Computed values

With r2SCAN+U, we obtain for orthorhombic magnesium ferrite (Imma, no. 74) a magnetic moment of 0.00 μB per atom. Experiment gives MgFe2O4 (spinel, Fd-3m) a saturation moment per atom of 0.157 μB (extrapolated to 0 K).

Calculations on manganese metasilicate clinopyroxene with r2SCAN+U (remark: in its own antiferromagnetic order) yield a magnetic moment of 0.00 μB per atom.

Calculations on cubic chromium (Im-3m, no. 229) with revPBE (remark: in its own antiferromagnetic order) yield a magnetic moment of 0.00 μB per atom.

With HSE06+D3, we obtain for L21 Ru2MnGa (remark: in its own antiferromagnetic order) a magnetic moment of 0.00 μB per atom.

Calculations on trigonal Eu1 P2 Zn2 (P-3m1, no. 164) with r2SCAN0 yield a magnetic moment of 1.40 μB per atom. Experiment gives it a saturation moment per atom of 1.36 μB (trigonal CaAl2Si2-type, single crystal, 2 K, SQUID magnetisation isotherm).

Calculations on gillespite (BaFeSi4O10) with vdW-DF3-opt2 (remark: in its own antiferromagnetic order) yield a magnetic moment of 0.00 μB per atom.

With GGA-PBEsol, we obtain for cubic In1 Mn1 Ni2 (Fm-3m, no. 225) a magnetic moment of 1.04 μB per atom. When it is measured, the saturation moment per atom is 1.1 μB.

Calculations on hexagonal close-packed lutetium with optB88-vdW yield a magnetic moment of 0.00 μB per atom.

Calculations on ErFeO3 (Pnma) with revPBE+D3 (remark: in its own antiferromagnetic order; 4f moments left out) yield a magnetic moment of 0.00 μB per atom.

Calculations on D022 VNi3 with vdW-DF3-opt2 yield a magnetic moment of 0.00 μB per atom.

Calculations on rock-salt manganese(II) oxide with BLYP (remark: in its own antiferromagnetic order) yield a magnetic moment of 0.00 μB per atom.

Calculations on rhombohedral chromium tribromide with BLYP (remark: it relaxed far from the starting structure) yield a magnetic moment of 0.75 μB per atom. As measured, it has a saturation moment per atom of 0.75 μB (extrapolated to 0 K).

Calculations on LaTi2Al20 (Fd-3m) with revPBE+D3 yield a magnetic moment of 0.00 μB per atom.

With r2SCAN+D4, we obtain for trigonal As2 Mn2 Sr1 (P-3m1, no. 164) (remark: in its own antiferromagnetic order) a magnetic moment of 0.00 μB per atom.

With HSE, we obtain for tolbachite (copper(II) chloride) (remark: in its own antiferromagnetic order) a magnetic moment of 0.00 μB per atom.

Calculations on α-VIr (Cmmm) with RPBE yield a magnetic moment of 0.00 μB per atom.

With rev-vdW-DF2, we obtain for hexagonal Rh3 Th7 (P6_3mc, no. 186) a magnetic moment of 0.00 μB per atom.

With r²SCAN, we obtain for YIG garnet a magnetic moment of 0.25 μB per atom. When Y3Fe5O12 (Ia-3d) is measured, the saturation moment per atom is 0.248 μB (garnet, spontaneous moment extrapolated to 0 K).

Calculations on PdCrO2 delafossite with revTPSS (remark: in its own antiferromagnetic order) yield a magnetic moment of 0.00 μB per atom.

With vdW-DF2, we obtain for TmPt2 (Fd-3m) (remark: 4f moments left out) a magnetic moment of 0.00 μB per atom.

Calculations on hexagonal lead hexaferrite (P6_3/mmc, no. 194) with r2SCAN+rVV10 yield a magnetic moment of 0.62 μB per atom. As measured, it has a saturation moment per atom of 0.613 μB (hexaferrite).

Calculations on rock-salt cerium monosulfide with revPBE+D3 yield a magnetic moment of 0.00 μB per atom.

With HSEsol, we obtain for CuAl2-type dimanganese boride a magnetic moment of 2.25 μB per atom.

Calculations on beta-manganese monoboride with RPBE yield a magnetic moment of 0.96 μB per atom. Experiment gives it a saturation moment per atom of 0.915 μB (FeB type).